With SevenNet-0 (machine-learned potential), we obtain for WNb (space group #65) a volume per atom of 17 Å³ per atom.
Calculations on the (11-20) surface plane of wurtzite GaP (t_film = 5.7 Å) with RPBE+D3 yield an E_vac − E_CBM of 4.3 eV. Measurements on GaP (F-43m) find an electron affinity of 3.7 eV.
Calculations on an atomically thin sheet of 2H-TaS2 (5L) with LDA yield an E_vac − EF of 6.2 eV. When TaS2 (P63/mmc) is measured, the work function is 5.6 eV.
Calculations on In substituting for Si in Heusler FeCo2Si (1 out of 8) with PBE yield a unit-cell parameter a of 5.669 Å, a mean distance between the dopant and its 8 nearest neighbours of 2.566 Å and a volume change per atom of 2.628 %.
Calculations on the (10-11) surface of hexagonal La2O2S (space group P-3m1) (6.2 Å film) with r2SCAN yield an E_vac − E_CBM of 1.5 eV.
With r2SCAN, we obtain for Nb substituting for Ti in SnTiS4 (space group #10) (1 out of 4) a density of electronic states g(E) within roughly 0.4 eV on either side of the Fermi level of 0.155 states/eV per atom.
Calculations on Bi substituting for Ge in Si2CGe (space group P-4m2) (1 in 8) with PBE (remark: doubtful: it includes the strain energy of another functional's geometry) yield a substitution energy of 2.1 eV.
Calculations on the (11-20) surface of Li2NbBiO6 (space group R-3) (5.2 Å film) with PBEsol yield a ⟨dNN⟩ of 1.940 Å, a height difference between the highest and lowest nuclei in the film of 4.720 Å and a minimum interatomic distance of 1.762 Å.
With LDA, we obtain for Sn2WNbS8 (space group #8) (remark: doubtful: it includes the strain energy of another functional's geometry) a ΔEf of -0.5 eV atom⁻¹.
Calculations on the neutral Ti vacancy in PdTiGe (space group #157) (27-atom supercell, elemental reference states) with PBE (remark: doubtful: it includes the strain energy of another functional's geometry) yield a defect formation enthalpy ΔHf of 2.0 eV.
Calculations on a neutral H interstitial in ordered AlAs0.5Sb0.5 (space group #160) (28-atom supercell, elemental reference states) with PBE (remark: doubtful) yield a defect formation enthalpy ΔHf of 1.0 eV.
With PBEsol, we obtain for ScInO3 (space group #12) a ΔEf of -2.6 eV atom⁻¹.
Calculations on Au3Rb2KSb2 (space group #166) with rSCAN yield a calculated width of the largest electronic gap close to EF of 1.298 eV and a calculated energy gap between occupied and unoccupied states of 1.298 eV.
With PBEsol, we obtain for the (100) surface of HfZrN (space group Pmn21) (4.9 Å film) an E_vac − EF of 3.5 eV.
With PBEsol, we obtain for the (110) surface of CsRbCl2 (space group P4/mmm) (6.7 Å film) a ⟨dNN⟩ of 3.275 Å, a height difference between the highest and lowest nuclei in the film of 3.505 Å and a minimum interatomic distance of 3.183 Å.
Calculations on the (11-20) surface plane of MoN (space group #194) (t_film = 4.2 Å) with PBEsol yield an E_vac − EF of 4.1 eV. Measurements on MoN (phase not stated) find a work function of 5.33 eV (capacitor top electrode material).
Calculations on the (11-20) surface plane of ordered Ga0.2Al0.8P0.6Sb0.4 (space group #160) (t_film = 4.1 Å) with PBEsol yield a ⟨dNN⟩ of 2.395 Å, a height difference between the highest and lowest nuclei in the film of 3.083 Å and a minimum interatomic distance of 2.287 Å.
With LDA, we obtain for the (110) surface of MoB4 (space group Immm) (5.1 Å film) a density of electronic states g(E) within roughly 0.2 eV on either side of the Fermi level of 0.394 states/eV per atom.
With PET-OMat-S (machine-learned potential), we obtain for Zr2HfSi3N8 (space group #1) a ΔEf of -1.2 eV atom⁻¹.
With PBEsol, we obtain for an atomically thin sheet of SnHf2S3O3 a directionally averaged hole effective mass (harmonic mean) of 0.356 mₑ.
With PBE, we obtain for the (101) surface plane of CuO (space group #131) (t_film = 10.3 Å) an E_surf of 0.6 J/m².
Calculations on Ga3In2AlSb6 (space group #157) with r2SCAN (remark: doubtful) yield a shear modulus (VRH average) of 27.43 GPa, a polycrystalline Young's modulus (Hill) of 69.13 GPa, an isotropic Poisson ratio (VRH) of 0.260, an empirically estimated Vickers hardness of 4.142 GPa, a vL (polycrystal) of 3.981 km s⁻¹ and a transverse elastic wave velocity in the polycrystal of 2.266 km s⁻¹.
Calculations on the (110) surface plane of ordered Ge0.5Si0.5O2 (space group #20) (t_film = 10.0 Å) with PBE (remark: doubtful: it includes the strain energy of another functional's geometry) yield an E_surf of 1.1 J/m².
With PBEsol+D3, we obtain for Zn substituting for In in InF3 (space group #167) (1 out of 8) (remark: doubtful: it includes the strain energy of another functional's geometry) a substitution energy of 3.7 eV.